According to PET-OMat-S (machine-learned potential), orthorhombic CsRbAsBr5 (Imm2, No. 44) has a volume per atom of 41.3 Å³/atom.

According to SevenNet-l3i5 (machine-learned potential), monoclinic ordered In0.75Al0.25P0.75Sb0.25 (Cm, No. 8) (constrained to the Ga3AlP3Sb lattice) (remark: without LO-TO splitting) has a maximum zone-center phonon frequency (no LO-TO splitting) of 491 cm^-1.

At the r²SCAN level, monoclinic SrV2O6 (C2/m, No. 12) (biaxially strained by +1.6% in the (010) plane) (remark: without LO-TO splitting) shows a maximum zone-center phonon frequency (no LO-TO splitting) of 942 cm^-1.

According to HSE, orthorhombic ordered Cs0.2Rb0.8I (Immm, No. 71) has a unit cell dimension a of 5.312 Å, a length of lattice vector b of 7.537 Å, a unit-cell edge length c of 26.61 Å, a calculated density of 3.459 g/cm^3, an average nearest-neighbor distance of 3.725 Å and an I–neighbour distance averaged over the 6 closest atoms of 3.763 Å.

According to TM, orthorhombic AlPt (Pmma, No. 51) (constrained to the CoPt lattice) has an electronic DOS in a window of about ±0.4 eV centered on the Fermi energy of 0.272 states/eV per atom.

According to GGA-PBEsol, white tin (Sn) (uniaxial [100] strain of -2.4%) has a room-temperature resistivity of 10.0 μΩ-cm. In experiments on unstrained Sn (I41/amd), the resistivity is 11.5 μΩ cm (polycrystal, 273 K, handbook value).

According to HSE, hexagonal Co3Ir (P-6m2, No. 187) (remark: doubtful: the cells may be in different spin or electronic states, so their differences needn't come from the stated change) has a net magnetization of 1.69 μB per atom.

According to r²SCAN, tetragonal AuAgPb4 (P4/mmm, No. 123) (remark: without LO-TO splitting) has a maximum zone-center phonon frequency (no LO-TO splitting) of 105 cm^-1.

According to B3LYP+SOC, monoclinic Li2HgSiS2Se2 (C2, No. 5) has a calculated band-gap energy of 2.59 eV.

According to HSE, NbNiSi (Imma) has a Debye temperature (elastic) of 606.0 K.

At the SevenNet-l3i5 (machine-learned potential) level, monoclinic TaW2Ti (C2/m, No. 12) shows a polycrystalline shear modulus in the Voigt-Reuss-Hill approximation of 47.13 GPa, a VRH Young's modulus of 131.8 GPa, a polycrystalline Poisson's ratio ν (Hill average) of 0.399, a polycrystalline longitudinal sound velocity of 4.345 km/s, a speed of sound (shear waves, polycrystal) of 1.782 km/s and a Debye temperature (elastic) of 235.0 K.

According to HSE, tetragonal La4PdAg3 (P4/mmm, No. 123) has an electronic DOS in a window of about ±0.2 eV centered on the Fermi energy of 0.768 states/eV per atom.

According to HSE12s, hexagonal Ba2Zn2Sb2O (P6_3/mmc, No. 194) (constrained to the Sr2Zn2Sb2O lattice) has a calculated Eg (direct) of 1.571 eV.

At the GGA-PBEsol level, rhombohedral AgTaCl6 (R-3, No. 148) (at p = 0.5 GPa) shows a minimum optical phonon frequency ω_min at the Γ point (imaginary modes negative) of 49.35 cm^-1.

According to LDA+U, hexagonal YAuO2 (P6_3/mmc, No. 194) has a minimum optical phonon frequency ω_min at the Γ point (imaginary modes negative) of 25.54 cm^-1, a direction-averaged optical dielectric constant of 5.849, a zero-frequency electronic refractive index (directional average) of 2.418 and a double refraction (ne − no) of -0.167.

At the GGA-PBEsol level, tetragonal HfPd2Cu (I4/mmm, No. 139) (remark: without LO-TO splitting) shows a maximum zone-center phonon frequency (no LO-TO splitting) of 202 cm^-1.

At the HISS level, CrB-type NiB shows a volume per atom of 7.7 Å³/atom. In the lab, it shows a volume of 8.02 Å³/atom (diffraction).

According to MN12-SX, W3MoS8 (P-6m2) has a calculated band-gap energy of 1.27 eV. Experimentally, Mo0.25W0.75S2 (alloy, P63/mmc) has an optical gap of 1.9 eV (1 layer, reflectance contrast at room temperature).

According to HSE, monoclinic CoGe2I6 (C2/m, No. 12) has a net magnetization of 0.33 μB per atom.

According to PET-OMAD-S (machine-learned potential), LuPt3B (P4mm) has a minimum optical phonon frequency ω_min at the Γ point (imaginary modes negative) of 67.72 cm^-1.

At the r²SCAN level, orthorhombic Sn3Si2Ge (Imm2, No. 44) (biaxially strained by -0.5% in the (001) plane) shows a ΔE vs. the undeformed cell of 0.469 meV per atom and a mean in-plane stress (negative in compression) of -0.550 GPa.

At the HSE level, cubic TiMnCoSn (F-43m, No. 216) (ε_biax = +3% in the (001) plane, all other strains zero) shows a minimum optical phonon frequency ω_min at the Γ point (imaginary modes negative) of 203.8 cm^-1.

According to GGA-PBEsol, tetragonal GdScCu2O2Te2 (P4mm, No. 99) has a bulk modulus B of 84 GPa.

According to r²SCAN, orthorhombic GaO (Immm, No. 71) (remark: without LO-TO splitting) has a maximum zone-center phonon frequency (no LO-TO splitting) of 590 cm^-1.